Computed values

hybrid DFT (HSE06) predicts that the (110) facet of tetragonal V2RhPd2 intermetallic (I4/mmm) (5.7 Å thin film) has a computed VBM–CBM gap of 0.00 eV. hybrid DFT (HSE06) gives In2AlNP2 (Imm2) a computed VBM–CBM gap of 0.71 eV. hybrid DFT (HSE06) predicts that the (010) surface of Ga5NPAs3 (Imm2) (7.6 Å film) has a computed VBM–CBM gap of 0.86 eV. DFT (LDA) predicts that the (110) facet of cubic TiTaNbIr intermetallic (F-43m) (6.7 Å thin film) has a computed VBM–CBM gap of 0.00 eV. HSE12+SOC gives tetragonal MgLaZn2In intermetallic (I-4m2) a computed VBM–CBM gap of 0.00 eV. DFT (LDA) gives Sc6ZnAl5 (Cmmm) a computed VBM–CBM gap of 0.00 eV. DFT (r2SCAN) gives a two-dimensional crystal of rhombohedral hafnium tin selenide (HfSn2Se6) (R-3) (thickness 1 layer) a computed VBM–CBM gap of 0.73 eV. hybrid DFT (HSE06) predicts that a (110) thin film of Ti3WRu2 intermetallic (t ≈ 9 Å, outermost Ru atoms replaced with Pt) has a computed VBM–CBM gap of 0.00 eV. DSH gives monoclinic CsRb2I3Br6 (C2/m) a computed VBM–CBM gap of 3.93 eV. DFT-PBEsol predicts that triclinic iridium rhodium phosphide (Ir3RhP8) (P1) has a computed VBM–CBM gap of 0.64 eV. HSE06@PBE gives the (11-20) facet of hexagonal lithium sulfide (Li2S) (P63/mmc) (5.8 Å thin film) a computed VBM–CBM gap of 3.95 eV. Experimentally, CsAgCl2 (Cmcm) has a band gap of 4.17 eV (powder, UV-vis absorption). HSEsol predicts that tetragonal CsAgCl2 has a computed VBM–CBM gap of 3.44 eV. hybrid DFT (HSE06) predicts that the (100) facet of monoclinic La5Ir2Zn5 intermetallic (C2/m) (17.2 Å thin film) has a computed VBM–CBM gap of 0.00 eV. hybrid DFT (HSE06) predicts that tetragonal Ti5Zn4Al intermetallic (P4/mmm) has a computed VBM–CBM gap of 0.00 eV. DFT-PBEsol predicts that a (10-10) film of La2Ir (about 11 Å thick, with Ce for the outermost La) has a computed VBM–CBM gap of 0.00 eV. DFT-PBEsol predicts that the (100) facet of orthorhombic ordered CdSe0.5Te0.5 (Pmn21) (8.9 Å thin film) has a computed VBM–CBM gap of 1.39 eV. hybrid DFT (HSE06) predicts that the (100) facet of orthorhombic Sr2Ag intermetallic (Pnma) (8.8 Å thin film) has a computed VBM–CBM gap of 0.00 eV. HSE12s gives the (110) surface of CaLaAgTe3 (P21/m) (7.7 Å film) a computed VBM–CBM gap of 1.65 eV. TM predicts that monoclinic TiZr4In intermetallic (P2/m) has a computed VBM–CBM gap of 0.00 eV. HISS predicts that tetragonal Fe4Ni5 intermetallic (I4/mmm) has a computed VBM–CBM gap of 0.00 eV. DFT (r2SCAN) gives the (001) facet of monoclinic NaCdSbS3 (C2/c) (16.5 Å thin film) a computed VBM–CBM gap of 2.22 eV. DFT (r2SCAN) gives a (100) thin film of Sr2Pd2Ga intermetallic (thickness ≈ 10 Å, indices referred to the ordered cell, Eu substituted for the outermost Sr) a computed VBM–CBM gap of 0.00 eV. hybrid DFT (HSE06) gives the (10-10) facet of rhombohedral SrCa2MgAu4 intermetallic (R-3m) (4.3 Å thin film) a computed VBM–CBM gap of 0.00 eV. HSE06+D3 predicts that orthorhombic palladium selenide (Pd2Se3) (Cmcm) has a computed VBM–CBM gap of 1.04 eV. LMBJ predicts that CsRbCdNiF6 (F-43m) (remark: not the ground state) has a computed VBM–CBM gap of 6.20 eV. B3PW91 gives monoclinic sodium aluminum scandium selenide (Na2AlScSe4) (P2/m) a computed VBM–CBM gap of 2.18 eV. DFT (LDA) gives the (11-20) surface of ZnTiF6 (R-3) (13.3 Å film) a computed VBM–CBM gap of 2.15 eV. DFT-PBEsol gives monoclinic In2Al4P3As3 (Cm) a computed VBM–CBM gap of 1.13 eV. AM05 gives the (100) facet of tetragonal barium gold germanide (BaAu3Ge) (I4mm) (11.9 Å thin film) a computed VBM–CBM gap of 0.00 eV. Experiment gives bulk PbSnO3 (Fd-3m) a band gap of 2.8 eV (powder, UV-vis diffuse reflectance). HISS gives the (11-20) facet of rhombohedral lead metastannate (PbSnO3) (R-3c) (5.8 Å thin film) a computed VBM–CBM gap of 5.19 eV. rev-vdW-DF2 gives a two-dimensional crystal of rhombohedral boron monoselenide (BSe) (R-3m) (4 layers thick) a computed VBM–CBM gap of 1.98 eV. DFT-PBEsol gives the (110) surface of HfPdAgAl (F-43m) (13.6 Å film) a computed VBM–CBM gap of 0.00 eV.